r2SCAN+rVV10 gives NaLiMn2O4 in C2/m a heat of formation of -2.16 eV atom⁻¹. hybrid DFT (HSE06) predicts that sylvanite AgAuTe₄ has a theoretical band gap of 0.09 eV. In experiments on it, the band gap is 0 eV (metallic, no gap). r2SCAN+rVV10 predicts that GeF2 in P212121 has a bulk modulus B of 19 GPa. r2SCAN+rVV10 gives tetragonal Mn₄Sb₂Se in P4₂/nmc a magnetic moment of 0.00 μB per atom. r2SCAN+U+rVV10 gives orthorhombic chromium(III) oxide chloride in Pmmn (remark: the magnetic order is undecided) a maximum local magnetic moment of 2.46 μB, a magnetization of 0.74 T and an energy of the lowest non-ferromagnetic order relative to the ferromagnetic state of 0.0 meV per magnetic atom. DFT (r2SCAN) gives tetragonal MnAl₂Te₄ in I4̄ a heat of formation of -0.58 eV atom⁻¹. hybrid DFT (HSE06) gives inverse spinel cobalt ferrite in Imma a V/N of 10.5 Å³ per atom. DFT (r2SCAN) predicts that monoclinic LiIrO₃ in C2/m has a maximum local magnetic moment of 0.75 μB and a magnetization of 0.00 T. DFT (PBE) predicts that AlB3O6 in I212121 has a V/N of 18.8 Å³ per atom. DFT (r2SCAN) gives Ra5SbSe4 in C2/m a mass density of 6.23 g/cm3 and a cohesive energy of the solid of 3.93 eV atom⁻¹. r2SCAN+U+rVV10 predicts that CoCrO2(OH)2 in Pmc21 has a mass density of 4.41 g/cm3 and an energy relative to competing phases of 35 meV per atom. DFT (r2SCAN) predicts that tetragonal Y₂ScAs₂ in P4/mbm has a theoretical band gap of 0.00 eV. DFT (r2SCAN) predicts that hexagonal NbCrNi₂Sn₂ in P6₃/mmc has a heat of formation of -0.12 eV atom⁻¹. hybrid DFT (HSE06) predicts that cubic Cs₂InAlH₆ in Fm3̄m has a theoretical band gap of 1.11 eV. DFT (r2SCAN) gives monoclinic RhSn₄ in P2₁/m a magnetic moment of 0.00 μB per atom. r2SCAN+rVV10 gives rhombohedral Fr₃InCl₆ in R3̄c a magnetic moment of 0.00 μB per atom. DFT (r2SCAN) predicts that ScMn2Fe4Ga4Ge2 in Immm has a V/N of 13.9 Å³ per atom. DFT (r2SCAN) gives Sr2NiIrO6 in C2/m a heat of formation of -1.93 eV atom⁻¹. r2SCAN+rVV10 gives orthorhombic AgAuS in Fddd a magnetic moment of 0.00 μB per atom. DFT (r2SCAN) gives Gd2ZnSi2 in P4/mbm a maximum local magnetic moment of 7.13 μB, a magnetization of 0.00 T, an absolute spin polarisation at the Fermi level of 0.0 % and an energy of the lowest non-ferromagnetic order relative to the ferromagnetic state of -21.9 meV per magnetic atom. r2SCAN+D4 gives triclinic (SBr₂)(POBr₃) in P1 a V/N of 30.8 Å³ per atom. DFT (PBE) predicts that Zr2ZnGa7 in Immm has a theoretical band gap of 0.00 eV. r2SCAN+D3 predicts that triclinic (S₂OF₂)(CF₄) in P1 has a mass density of 2.20 g/cm3. r2SCANh predicts that orthorhombic perovskite ferrous titanate has a maximum local magnetic moment of 3.46 μB, a magnetization of 0.00 T and an energy of the lowest non-ferromagnetic order relative to the ferromagnetic state of -23 meV per magnetic atom. In experiments on FeTiO3 (R-3), the ordered moment is 4 μB (for Fe, approximate, neutron diffraction). hybrid DFT (HSE06) gives KAlSiS4 in P422 a theoretical minimum vertical gap between the valence and conduction bands of 4.60 eV. DFT (r2SCAN) gives rhombohedral LiRhSe₂ in R3m a heat of formation of -0.83 eV atom⁻¹. r2SCAN+U+rVV10 predicts that triclinic VIBr₂ in P1̄ has a theoretical minimum vertical gap between the valence and conduction bands of 0.95 eV. a learned potential, on a structure that the potential relaxed and DFT didn't predicts that K2Nb2V2Si2O15 in P-3m1 has an equilibrium volume V0 from ML force field relaxation only (no DFT relaxation) of 15.67 Å³ per atom, an E_f (MLIP energy and geometry, not DFT-relaxed) of -2.669 eV atom⁻¹ and a ML-potential decomposition energy (negative if stable, structure relaxed by the potential and not by DFT) of 102 meV per atom. DFT (PBE) predicts that tetragonal BaYFe₂O₅ in P4/mmm has a mass density of 5.99 g/cm3, an energy relative to competing phases of 86 meV per atom, a cohesive energy of the solid of 5.70 eV atom⁻¹ and a DOS(EF) of 0.56 per eV per atom. DFT (r2SCAN) predicts that orthorhombic potassium magnesium trichloride has a mass density of 2.34 g/cm3, an energy relative to competing phases of 9 meV per atom and a cohesive energy of the solid of 3.50 eV atom⁻¹. In the lab, it shows a density of 2.34 g/cm³ (orthorhombic perovskite, single crystal, direct density measurement). DFT (r2SCAN) predicts that CaAl2Sb2O7 in R32 has a mass density of 4.10 g/cm3, an energy relative to competing phases of 52 meV per atom and a cohesive energy of the solid of 5.35 eV atom⁻¹. DFT (PBE) predicts that hexagonal Ta₂Ni in P6₂22 has a mass density of 14.77 g/cm3, an energy relative to competing phases of 19 meV per atom, a cohesive energy of the solid of 7.24 eV atom⁻¹ and a DOS(EF) of 0.94 per eV per atom.